First-principles data

Ni3Pt in No. 65, neutral nickel-on-platinum antisite (Ni_Pt), 32-atom cell
functional: DFT (PBEsol)
mean density of states in a window of roughly ±0.4 eV centred on EF: 1.506 states/eV per atom
DOS spin polarization near EF: -55.98 %
net spin magnetisation per cell: 19.47 μ_B
maximum local spin moment: 0.739 μ_B

KLiTlSb in R3m
functional: PET-OMAD-S (machine-learned potential)
lowest zone-center optical phonon frequency (negative if imaginary): 75.29 cm⁻¹

Al8MgSr3 in No. 160, neutral vacancy on the magnesium sublattice (V_Mg), 48-atom cell
functional: r2SCAN meta-GGA
average outward displacement of the defect's nearest neighbors: 0.024 Å
largest host-atom relaxation distance: 0.253 Å

Sr2CoWO6 in I4/m, (100) surface, 11.0 Å film
functional: r2SCAN meta-GGA
remark: not the ground state
CBM depth below vacuum: 4.18 eV

calcium iridate in No. 148
functional: DFT (PBEsol)
remark: doubtful
heat of formation: -1.66 eV atom⁻¹

scandium vanadate in No. 63, hafnium substitutional on vanadium (Hf_V), 1 in 6
functional: HSE06 hybrid DFT
computed maximum gap around the Fermi energy: 3.534 eV
computed gap between the highest occupied and lowest unoccupied levels: 0.493 eV
net spin magnetisation per cell: 1 μ_B
maximum local spin moment: 0.394 μ_B
experiment: undoped ScVO4 (I41/amd): optical gap 3.49 eV (77 K, lowest band of the luminescence excitation spectrum)

AuCu6Ga in No. 187, neutral vacancy on the copper sublattice (V_Cu) (site 2 of 2), 24-atom cell, from the pure elements
functional: SCAN
remark: doubtful: it includes the strain energy of another functional's geometry
E_form: 0.90 eV

AlIn4P3Sb2 in No. 119
functional: PET-OMat-S (machine-learned potential)
lowest zone-center optical phonon frequency (negative if imaginary): 40.82 cm⁻¹

HfNbS6Zr in No. 149, freestanding sheet, 2 layers
functional: rVV10
WF: 5.56 eV

ScSe4Te in No. 12
functional: HSE06+D3(BJ)
computed VBM–CBM gap: 0.00 eV

YHfNi in P4/nmm, (100) surface, 13.3 Å film
functional: DFT (PBEsol)
WF: 3.34 eV

PSbSnZn in No. 24, oxygen substitutional on phosphorus (O_P), 1 in 8
functional: DFT (PBEsol)
substitutional energy: -0.77 eV